DFT results

According to HSE06@PBE, a (010)-oriented surface of GaAlSb2 (Pmc21) (d_slab = 7.5 Å) has a calculated E_g (direct) of 1.425 eV.
At the HSE06 level, an isolated sheet of In2SeS (P-3m1) (1L) shows a calculated E_g (direct) of 2.641 eV.
At the r²SCAN+rVV10 level, GeSiN2O (Cm) shows a calculated E_g (direct) of 4.663 eV.
At the HSE06@PBE level, an isolated sheet of MgBrI (P3m1) (3-layer stack) shows a calculated E_g (direct) of 4.239 eV.
According to PBE, a (010)-oriented surface of CdHgZnS3 (Cm) (d_slab = 4.1 Å) has a calculated E_g (direct) of 1.900 eV.
According to HSE06, a (11-20)-oriented surface of PbSiC2 (P3m1) (d_slab = 5.1 Å) has a calculated E_g (direct) of 0.943 eV.
According to HSE06, a (11-20)-oriented surface of CdZnSSe (R3m) (d_slab = 8.1 Å) has a calculated E_g (direct) of 2.855 eV. Experimentally, Cd0.5Zn0.5S0.5Se0.5 (wurtzite, P63mc) has a band gap of 2.45 eV (film, 300 K, optical transmission).
According to PBE0@PBE, the (100) surface of PbSbS2Br (C2/m) (6.8 Å film) has a calculated E_g (direct) of 2.087 eV.